Computed values

Within GGA-PBEsol, ordered Mg₀.₂₅Zn₀.₇₅O in P3m1 is found to have a ΔEf of -1.8 eV per atom.

Within r2SCAN+rVV10, Li3Au3PAs in P3m1 (remark: doubtful: it includes the strain energy of another functional's geometry) is found to have a ΔEf of -0.3 eV per atom.

Within AM05, Fe₃CoB₄ in Imm2 (remark: doubtful: it includes the strain energy of another functional's geometry) is found to have a ΔEf of -0.4 eV per atom.

IrCu3 in Pmm2 was studied in BLYP, where its ΔEf equals 0.1 eV per atom.

Within r²SCAN, ordered Sn₀.₂Ge₀.₈S₀.₂Se₀.₈ in C2/m (remark: doubtful: it includes the strain energy of another functional's geometry) is found to have a ΔEf of -0.2 eV per atom.

Bi₂Se₂Te in I-4m2 was studied in LDA, where its ΔEf equals 0.0 eV per atom. When Bi2Se2Te (R-3m) is measured, the formation enthalpy is -128 kJ/mol.

Within GGA-PBE, Ti3Mo3C4Si2 in P-3m1 is found to have a ΔEf of -0.5 eV per atom.

Within PET-MAD-S 1.6 (machine-learned potential), GaAl₂ in Cmcm is found to have a ΔEf of 0.1 eV per atom.

ZrZnSi in P-62m was studied in r²SCAN, where its ΔEf equals -0.6 eV per atom.

Within SevenNet-0 (machine-learned potential), SrPbTi₂O₆ in I4mm is found to have a ΔEf of -2.8 eV per atom.

Within GGA-PBEsol, Hg₇S₅Se₂ in R3m is found to have a ΔEf of -0.2 eV per atom.

ZnSiCl6 in P3 was studied in revTPSS (remark: doubtful: it includes the strain energy of another functional's geometry), where its ΔEf equals -0.9 eV per atom.

Within GGA-PBEsol, FeMo₂ in P-3m1 (67% unlike-species pairs, P-3m1 ordering) is found to have a ΔEf of 0.1 eV per atom.

Within PET-MAD-S 1.6+D3(BJ) (machine-learned potential), Sb2SSeTe in R3m is found to have a ΔEf of -0.3 eV per atom.

Within rev-vdW-DF2, ordered WS₀.₅SeTe₀.₅ in P3m1 (5% unlike-species pairs, P3m1 ordering) is found to have a ΔEf of -0.5 eV per atom.

Within RPBE, SnZrO3 in P4mm is found to have a ΔEf of -2.3 eV per atom.

PtAs₂ in P-3m1 was studied in LDA (remark: doubtful: it includes the strain energy of another functional's geometry), where its ΔEf equals -0.2 eV per atom. Measurements on PtAs2 (Pa-3) find a formation enthalpy of -176 kJ/mol, or -0.607 eV per atom (give or take 0.051, at 298 K, from decomposition pressures by torsion effusion).

Within PET-OMAD-S (machine-learned potential), Pb₂Zn₃S₄Se in R3m is found to have a ΔEf of -0.5 eV per atom.

FeNi₃ in Cmmm was studied in revTPSS (remark: doubtful: it includes the strain energy of another functional's geometry), where its ΔEf equals 0.0 eV per atom.

Within PBEsol+D3, an isolated sheet of Bi₂InSbS₆ (remark: doubtful: it includes the strain energy of another functional's geometry) is found to have a ΔEf of -0.4 eV per atom.

Li₄AgCuAs₂ in R3m was studied in r²SCAN (remark: doubtful: it includes the strain energy of another functional's geometry), where its ΔEf equals -0.5 eV per atom.

Within PET-MAD-S 1.6 (machine-learned potential), WMo in Imma (started as C2/m) is found to have a ΔEf of 0.0 eV per atom.

Within vdW-DF, ZnSiSb2 in P4/mmm is found to have a ΔEf of 0.5 eV per atom.

Within r2SCAN+SOC, GeSb2Se4 in I-4m2 (remark: doubtful: it includes the strain energy of another functional's geometry) is found to have a ΔEf of -0.1 eV per atom.

Within PET-OMat-S (machine-learned potential), ordered RuGe₀.₅Si₀.₅ in P4/mmm is found to have a ΔEf of -0.4 eV per atom.

B2 ScAg in Pm-3m was studied in PET-OMat-S (machine-learned potential), where its ΔEf equals -0.3 eV per atom. As measured, it has a formation enthalpy of -52.5 kJ/mol.

PbAl₂SnO₆ in Fm-3m was studied in GGA-PBE (remark: doubtful: it includes the strain energy of another functional's geometry), where its ΔEf equals -1.8 eV per atom.

Within MACE-MPA-0 (machine-learned potential), InAuSb₂ in P-4m2 is found to have a ΔEf of 0.0 eV per atom.

Within PET-MAD-S 1.6 (machine-learned potential), Al₄N₃P in P3m1 (remark: doubtful: it includes the strain energy of another functional's geometry) is found to have a ΔEf of -0.8 eV per atom.

CsNiCl₃ in R-3m was studied in WC (remark: doubtful: it includes the strain energy of another functional's geometry), where its ΔEf equals -1.2 eV per atom.

M'-YTaO₄ was studied in vdW-DF, where its ΔEf equals -3.5 eV per atom. In the lab, it shows a formation enthalpy of -2067 kJ/mol (M' monoclinic, powder, 298 K, oxide melt solution calorimetry with literature oxide enthalpies).

MnCo3Fe8O16 in P-4m2 was studied in PBE+U, where its ΔEf equals -1.7 eV per atom.